Simulation summary

When monoclinic Na7Co2O6 in C2/c is calculated with vdW-DF-cx (remark: in its own antiferromagnetic order), the net moment is 0.00 μB/atom.

We ran revTPSS on Ta4AlC3 in P63/mmc (remark: without LO-TO splitting) and found that its top optical phonon is 691 cm-1. As measured, Ta4AlC3 (P63/mmc) has a highest zone-centre phonon of 685 cm⁻¹ (α, highest Raman-active mode, E1g, Raman spectroscopy).

When Y3Sc2Al3O12 in Ia-3d is calculated with r2SCAN+rVV10, the cohesive energy is 7.11 eV per atom.

We ran B3LYP on hexagonal LaBr3 and found that its theoretical band gap is 4.96 eV. Measurements on it find an optical gap of 5.4 eV (10 K, synchrotron luminescence excitation spectra).

When C15 NbCr2 is calculated with revPBE, the lattice constant a is 6.976 Å. As measured, it has a = 6.99 Å (MgCu2 type).

We ran RPBE on SmBiW2O9 in Pnma and found that its energy of formation is -2.18 eV/atom.

When hexagonal YAuGe in P63mc is calculated with BLYP, the energy of formation is -0.82 eV/atom.

We ran rev-vdW-DF2 on Heusler Mn2VAl in Fm-3m and found that its volume is 12.0 Å³/atom.